First-principles data

According to r2SCAN, Ce3InN (Pm-3m, #221) has a ρ_calc of 7.33 g/cm³, an energy relative to the most stable decomposition products of -82 meV atom⁻¹, an atomization energy per atom of 4.83 eV atom⁻¹ and a D(E_F) of 0.85 per eV per atom.

At the r2SCAN level, RhCuZn2 (P4/mmm) shows a ρ_calc of 9.58 g/cm³, an atomization energy per atom of 3.43 eV atom⁻¹ and a D(E_F) of 0.197 per eV per atom.

At the r2SCAN+U level, Na2Li3Fe5O10 (Pm, #6) (remark: the magnetic order is undecided) shows a maximum local magnetic moment of 4.01 μ_B, a volume magnetization μ_0M of 1.34 T and an energy change from FM to the most stable non-FM ordering of -14 meV per magnetic atom.

According to HSE06, potassium hexafluoronickelate(IV) (K2NiF6) (Fm-3m, #225) has a magnetic moment of 0.00 μB/atom.

At the r2SCAN level, V2OsBe3 (P63/mmc, #194) shows a ΔE_f of -0.23 eV atom⁻¹.

According to r2SCAN, CsHg2Sb3 (Cmcm, #63) has a ρ_calc of 7.11 g/cm³, an energy relative to the most stable decomposition products of 86 meV atom⁻¹, an atomization energy per atom of 1.70 eV atom⁻¹ and a D(E_F) of 0.29 per eV per atom.

At the HSE06 level, PaNF2 (Cmcm, #63) shows a calculated minimum vertical gap between the valence and conduction bands of 3.75 eV.

At the r2SCAN level, CoNi2Be7 (P4/mmm) shows a ρ_calc of 4.75 g/cm³, an atomization energy per atom of 4.31 eV atom⁻¹ and a D(E_F) of 0.265 per eV per atom.

According to r2SCAN+rVV10, BiCdO2Br (I4mm, #107) has a ΔE_f of -1.26 eV atom⁻¹.

According to r2SCAN+U, Li2FeGaO4 (P2/m, #10) has an elastic shear modulus of 82 GPa and a Young's modulus of 205 GPa.

According to r2SCAN+U, MoO2(SeO3) (Cc, #9) has a ρ_calc of 3.80 g/cm³.

According to r2SCAN, LaRhGe (P213, #198) has a magnetic moment of 0.00 μB/atom.

According to r2SCAN, NaPdF6 (R-3, #148) has a mean atomic volume of 13.6 Å^3/atom.

According to r2SCAN, NaTmF4 (P4/nbm, #125) has a ΔE_f of -4.04 eV atom⁻¹.

According to LDA, demicheleite-(Cl) (BiSCl) (Pnma) (compare: mixture) has a calculated E_g (LDA) of 1.58 eV. When it is measured, the band gap is 1.9 eV (powder).

According to r2SCAN, CaEu4N3 (R3m, #160) has a mean atomic volume of 22.6 Å^3/atom.

At the r2SCAN+U level, CoReF6 (R-3, #148) shows a magnetic moment of 0.00 μB/atom.

At the r2SCAN+U level, Cs7V2I7Br4 (C2/m, #12) shows a ρ_calc of 3.86 g/cm³ and an energy relative to the most stable decomposition products of 52 meV atom⁻¹.

At the a study of an altermagnet's splitting in HSE06 (with r2SCAN's k-mesh correction) level, CoCrO(AsO4) (C2/c, #15) (remark: from a coarse k-mesh) shows a HSE06 mean altermagnetic band splitting of 0.091 eV.

According to r2SCAN, Cs2KAg3Sb2 (R-3m, #166) has a mean atomic volume of 36.6 Å^3/atom.

According to r2SCAN, RbBiF4 (I41/amd, #141) has a ρ_calc of 5.92 g/cm³, an energy relative to the most stable decomposition products of 53 meV atom⁻¹ and an atomization energy per atom of 3.81 eV atom⁻¹. Measurements on RbBiF4 (Fm-3m) find a density of 6.3 g/cm³.

According to r2SCAN, Li2TiVO4 (I-4m2, #119) has a ΔE_f of -2.74 eV atom⁻¹.

At the r2SCAN level, TiCo6Ge6 (P6/mmm, #191) shows a magnetic moment of 0.07 μB/atom.

According to r2SCAN+rVV10, Mn(OH)4 (Pc, #7) has a mean atomic volume of 7.0 Å^3/atom.

At the PBE level, UPd4Au (F-43m, #216) shows a ρ_calc of 13.48 g/cm³, an energy relative to the most stable decomposition products of 16 meV atom⁻¹, an atomization energy per atom of 4.40 eV atom⁻¹ and a D(E_F) of 1.87 per eV per atom.

At the r2SCAN level, Mn4Rh5As (P4/m) shows a mean atomic volume of 14.1 Å^3/atom.

At the r2SCAN level, SrPuF6 (Fm-3m) shows a ρ_calc of 3.89 g/cm³ and an atomization energy per atom of 5.22 eV atom⁻¹.

According to HSE06, CuTe2Br (P21/c, #14) has a calculated minimum vertical gap between the valence and conduction bands of 1.58 eV. As measured, it has an optical gap of 1.2 eV (single crystal, 298 K, spectral reflectance).

According to r2SCAN+rVV10, NaCuS (P4/nmm) has a mean atomic volume of 16.3 Å^3/atom.

According to r2SCAN+U, LiFe2F6 (P1, #1) has a maximum local magnetic moment of 4.05 μ_B, a volume magnetization μ_0M of 0.11 T and an energy change from FM to the most stable non-FM ordering of -57 meV per magnetic atom.

According to r2SCAN+rVV10, Mg2P2Se6 (R-3, #148) has a magnetic moment of 0.00 μB/atom.

According to r2SCAN+U+rVV10, FeBr2·2H2O (Cm) has a ΔE_f of -0.98 eV atom⁻¹.